Simulation summary

With DFT-LDA, we obtain for a Ge-for-Al substitution ($\mathrm{Ge_{Al}}$) in YAlC in Cmcm (1 in 12) a density of states within about 0.4 eV of the Fermi level of 0.205 states/eV per atom. With r2SCAN meta-GGA, we obtain for an Ag-for-Al substitution ($\mathrm{Ag_{Al}}$) (site 3 of 3) in RuAl$_{6}$ in Cmcm (1 in 24) a density of states within about 0.4 eV of the Fermi level of 0.252 states/eV per atom. Calculations on MgV$_{2}$O$_{4}$ in I4$_{1}$/amd with r2SCAN meta-GGA (remark: not the ground state) yield a density of states within about 0.4 eV of the Fermi level of 0.513 states/eV per atom, a spin polarisation near the Fermi level of 99.54 % and a largest spin moment on one atom of 1.647 μB. As measured, it has an ordered moment of 0.7 μB (for V, neutron diffraction). Calculations on a Pb-for-Sb substitution ($\mathrm{Pb_{Sb}}$) in Ti$_{4}$C$_{2}$SbP in P$\bar{6}$m2 (1 in 4) with optB86b-vdW yield a density of states within about 0.4 eV of the Fermi level of 0.483 states/eV per atom. Calculations on a neutral La vacancy ($\mathrm{V_{La}}$) (site 2 of 3) in La$_{4}$Sb$_{3}$O$_{4}$ in C2 (33-atom cell) with HSE06 hybrid DFT yield a density of states within about 0.4 eV of the Fermi level of 0.225 states/eV per atom. With optPBE-vdW, we obtain for Ba$_{2}$N$_{2}$Cl in C2/c a density of states within about 0.4 eV of the Fermi level of 0.428 states/eV per atom. Calculations on a Pb-for-Ta substitution ($\mathrm{Pb_{Ta}}$) (site 2 of 2) in 6R-TaSe$_{2}$ (1 in 8) with DFT-LDA yield a density of states within about 0.4 eV of the Fermi level of 0.538 states/eV per atom. Calculations on Co$_{2}$IrCu$_{3}$Al$_{3}$ in Fmm2 with r2SCAN meta-GGA yield a density of states within about 0.4 eV of the Fermi level of 0.505 states/eV per atom and an energy of mixing from CoCuAl and IrCuAl in the I4mm structure of 2.596 meV/atom. Calculations on Zr$_{2}$N$_{2}$Te in P6$_{3}$/mmc with HSEsol yield a density of states within about 0.4 eV of the Fermi level of 0.065 states/eV per atom. With optPBE-vdW, we obtain for Mg5Rh2Pt in Pbam a density of states within about 0.4 eV of the Fermi level of 0.410 states/eV per atom. Calculations on a neutral N vacancy ($\mathrm{Vac_{N}}$) (next to 5 Ti and 1 V) in ZrTi$_{6}$VN$_{4}$ in Amm2 (24-atom cell) with r2SCAN meta-GGA yield a density of states within about 0.4 eV of the Fermi level of 0.607 states/eV per atom. Calculations on a Ti-for-Zr substitution ($\mathrm{Ti_{Zr}}$) in ZrCoSi in Pnma (1 in 8) with BEEF-vdW yield a density of states within about 0.4 eV of the Fermi level of 0.729 states/eV per atom. Calculations on a Ba-for-Nb substitution ($\mathrm{Ba_{Nb}}$) in NbO in Pm$\bar{3}$m (1 in 12) with r2SCAN meta-GGA yield a density of states within about 0.4 eV of the Fermi level of 0.315 states/eV per atom. Calculations on a Mn-for-Pd substitution ($\mathrm{Mn_{Pd}}$) in TaPd$_{2}$ in Immm (1 in 18) with r2SCAN meta-GGA yield a density of states within about 0.4 eV of the Fermi level of 0.580 states/eV per atom, a spin polarisation near the Fermi level of -5.15 %, a net spin moment of the cell of 3.88 μB and a largest spin moment on one atom of 3.917 μB. Calculations on a neutral Ir vacancy ($\mathrm{V_{Ir}}$) in WMoRuIr in Pmmm (32-atom cell) with r2SCAN meta-GGA yield a density of states within about 0.4 eV of the Fermi level of 0.732 states/eV per atom. Calculations on ZrRuAu$_{2}$ in P4/mmm with rMS-RPBEl (remark: doubtful) yield a density of states within about 0.4 eV of the Fermi level of 0.227 states/eV per atom. With BEEF-vdW, we obtain for Ge substituting for P (next to 5 Nb and 1 Ta) in Ta2Nb4As3P3 in Cm (1 in 9) a density of states within about 0.4 eV of the Fermi level of 0.316 states/eV per atom. With HSE06 hybrid DFT, we obtain for Au$_{8}$Zn$_{2}$Sn in C2/m a density of states within about 0.4 eV of the Fermi level of 0.217 states/eV per atom. With r2SCAN meta-GGA, we obtain for a Nb-for-W substitution ($\mathrm{Nb_{W}}$) (next to 6 Mo and 2 W) in W$_{5}$Mo$_{7}$ in C2/m (1 in 15) (remark: doubtful) a density of states within about 0.4 eV of the Fermi level of 0.491 states/eV per atom. With TM, we obtain for a neutral Ag vacancy ($\mathrm{V_{Ag}}$) in Ca$_{3}$Pd$_{7}$Ag$_{2}$ in C2/m (36-atom cell) a density of states within about 0.4 eV of the Fermi level of 0.498 states/eV per atom. Calculations on Co$_{3}$Ag$_{2}$ in P3m1 with r2SCAN meta-GGA yield a density of states within about 0.4 eV of the Fermi level of 0.701 states/eV per atom, a spin polarisation near the Fermi level of -62.63 % and a largest spin moment on one atom of 2.063 μB. Calculations on a Co-for-Ru substitution ($\mathrm{Co_{Ru}}$) in SrRu$_{2}$SiP in I4mm (1 in 10) with DFT (PBEsol) yield a density of states within about 0.4 eV of the Fermi level of 0.418 states/eV per atom. With mBEEF, we obtain for NbRh in P2/m a density of states within about 0.4 eV of the Fermi level of 0.934 states/eV per atom. Calculations on 2H-NbS$_{2}$ with HSE06+D3(BJ) yield a density of states within about 0.4 eV of the Fermi level of 0.593 states/eV per atom. With HSE06 hybrid DFT, we obtain for a neutral La vacancy ($\mathrm{V_{La}}$) (16-fold site) in La$_{4}$SbN$_{2}$ in P2$_{1}$/m (28-atom cell) a density of states within about 0.4 eV of the Fermi level of 0.441 states/eV per atom. Calculations on CaCu$_{2}$Bi$_{2}$O$_{4}$Se$_{2}$ in I4/mmm with r2SCAN+D3(BJ) yield a density of states within about 0.4 eV of the Fermi level of 0.499 states/eV per atom. With DFT (PBEsol), we obtain for a neutral Ca vacancy in CaRhGeSi2 in I4mm (25-atom cell) a density of states within about 0.4 eV of the Fermi level of 0.423 states/eV per atom. With r2SCAN+rVV10, we obtain for Sc$_{3}$Ni$_{3}$LiZn$_{2}$Al$_{3}$ in Imm2 a density of states within about 0.4 eV of the Fermi level of 0.474 states/eV per atom and an energy of mixing from ScNiZnAl and ScNiLiAl in the F-43m structure of -7.563 meV/atom. With HSE03, we obtain for Hf4ZnGa in P4/mcc a density of states within about 0.4 eV of the Fermi level of 0.921 states/eV per atom. Calculations on neutral interstitial Ba ($\mathrm{Ba_{i}}$) in Ba$_{5}$Sr$_{4}$Ca$_{4}$ in P$\bar{1}$ (26-atom cell) with HISS (remark: doubtful: the cells may differ in a second way, such as a distortion that only some of them made, so their differences needn't come from the stated change) yield a density of states within about 0.4 eV of the Fermi level of 1.130 states/eV per atom. Calculations on ThAgAsO in P4/nmm with DFT (PBEsol) yield a density of states within about 0.4 eV of the Fermi level of 0.037 states/eV per atom. Calculations on Se substituting for Te in Y2TeS in R3m (1 in 13) with HSEsol (remark: doubtful: the average over energy may be far from the value at the Fermi level itself, and can even change the other way) yield a density of states within about 0.4 eV of the Fermi level of 0.237 states/eV per atom.